Task: estimate the RPA@r2SCAN result for Cr5Mn (Cmmm).
Answer: formation enthalpy 0.0 eV atom⁻¹

Task: estimate the LDA result for Ba6PtAs2 (C2/m) (remark: doubtful: it includes the strain energy of another functional's geometry).
Answer: formation enthalpy -0.7 eV atom⁻¹

Q: What does r2SCAN give for La2Os4GaCu3C2 (I4mm)?
A: The formation enthalpy is -0.1 eV atom⁻¹.

Q: What does r2SCAN give for InFeTa2O8 (Cm)?
A: The formation enthalpy is -2.5 eV atom⁻¹.

Task: estimate the SCAN result for Rb2MgCl2Br2 (I4/mmm) (remark: doubtful: it includes the strain energy of another functional's geometry).
Answer: formation enthalpy -2.1 eV atom⁻¹

Task: estimate the r2SCAN+SOC result for Cs2YbCl4 (I4/mmm) (remark: doubtful: it includes the strain energy of another functional's geometry).
Answer: formation enthalpy -2.5 eV atom⁻¹

Task: estimate the TPSS result for TlP5 (Pmc21) (remark: doubtful: it includes the strain energy of another functional's geometry).
Answer: formation enthalpy 0.0 eV atom⁻¹

Experiment gives UNi2 (P63/mmc) a formation enthalpy of -113.7 kJ/mol (295 K, solution calorimetry in liquid aluminium).
Q: What does PBEsol give for UNi2 (P63/mmc)?
A: The formation enthalpy is -0.2 eV atom⁻¹.